First-principles data

* Cd4ZnS3Se2 in Cm, (010) surface, 4.1 Å film: HSE06 hybrid DFT EA 3.44 eV
* barium tin niobium oxide BaSnNb2O8 in C2/m, #12, (100) facet, 4.5 Å thick film: r2SCAN meta-GGA EA 4.07 eV
* dilithium oxide (Li2O), slab model of the (311) surface, ~14 Å thick: r2SCAN meta-GGA EA 1.22 eV
* Al3GaAsSb3 in P3m1, #156, (11-20) facet, 10.7 Å thick film: r2SCAN meta-GGA EA 3.92 eV
* molybdenum rhenium sulfide MoReS4, free-standing 2D crystal: r2SCAN meta-GGA EA 4.43 eV
* Tl3Cd2I7 in Pbam, (010) surface, 14.7 Å film: DFT-LDA EA 3.89 eV
* gallium orthovanadate (GaVO4) in Cmcm, #63, (110) facet, 13.8 Å thick film: HSE06 hybrid DFT EA 3.28 eV
* In3As2Sb in Cmc21, #36, (110) facet, 8.6 Å thick film: mTASK EA 3.21 eV
* potassium gold chloride KAuCl2 in C2/m, #12, (100) facet, 16.3 Å thick film: HISS+SOC EA 2.12 eV
* CdPb2SeTe2 in C2/m, #12, (100) facet, 13.0 Å thick film: HSE06 hybrid DFT EA 3.50 eV
* cadmium(II) telluride (CdTe) in Pbca, #61, (110) facet, 9.0 Å thick film: HSE06 hybrid DFT EA 4.03 eV [expt.: CdTe (F-43m): electron affinity 4.28 eV]
* magnesium nickel oxide MgNiO3 in R-3, #148, (0001) facet, 18.0 Å thick film: DFT-LDA (remark: doubtful: the cell may not be fully relaxed) EA 6.47 eV
* Ca5S4Se in C2/m, #12, (010) facet, 6.0 Å thick film: DFT (PBEsol) EA 2.65 eV
* potassium tin bromide K2SnBr4 in C2/m, #12, (001) facet, 15.7 Å thick film: HSE06 hybrid DFT EA 2.55 eV
* Sc2TiO5 in Cmcm, (001) surface, 15.0 Å film: DFT-LDA EA 4.41 eV
* strontium orthogermanate (Sr2GeO4) in P21/m, #11, (100) facet, 10.8 Å thick film: r2SCAN meta-GGA EA 2.07 eV
* TiCs2F4Cl2 in C2/m, #12, (010) facet, 13.7 Å thick film: HISS+SOC EA 3.25 eV
* magnesium zinc oxide MgZnO2 in Pmc21, #26, (010) facet, 11.2 Å thick film: WC EA 3.16 eV
* lanthanum oxide bromide (LaOBr), slab model of the (101) surface, ~14 Å thick: DFT (PBEsol) EA 1.06 eV
* VSnPtSe6 in Cm, sheet, 1 layer: rVV10 (remark: doubtful) EA 5.12 eV
* Ga5InTe4S2 in Cm, #8, free-standing 2D crystal, layer number N = 1: HSE06+D3(BJ) (remark: doubtful) EA 3.51 eV
* InSbGeTe4, free-standing 2D crystal: r2SCAN meta-GGA (remark: doubtful) EA 4.36 eV
* Sc2PBi in R-3m, #166, (11-20) facet, 3.8 Å thick film: HSE06 hybrid DFT (remark: doubtful: this k-mesh is coarse for a metal) EA 3.74 eV
* Na2LiCoH6 in P-3m1, (11-20) surface, 5.0 Å film: DFT (PBEsol) EA 2.11 eV
* Ge2STe in Pmc21, #26, free-standing 2D crystal, N = 2 layers: HSE06 hybrid DFT (remark: doubtful) EA 3.30 eV
* potassium sodium carbide KNaC2 in Pnma, #62, (010) facet, 10.9 Å thick film: HSE06 hybrid DFT EA 0.85 eV
* Y2ScIn3Se6 in C2/m, (010) surface, 18.0 Å film: MS1 EA 2.84 eV
* manganese platinum sulfide Mn3PtS8 in R-3m, #166, free-standing 2D crystal, layer number N = 1: rVV10 EA 5.83 eV
* barium titanium vanadium oxide BaTiV2O8 in C2/m, #12, (110) facet, 14.1 Å thick film: r2SCAN meta-GGA (remark: doubtful: the cell isn't fully relaxed) EA 3.87 eV
* ZrHf3S2Se6 in Pm, #6, free-standing 2D crystal, layer number N = 1: DFT-LDA EA 5.35 eV
* Y2SSeH2 in P-3m1, (11-20) surface, 5.6 Å film: WC EA 3.14 eV
* HgNaPS4 in I-4, #82, (100) facet, 6.3 Å thick film: DFT (PBEsol) EA 3.48 eV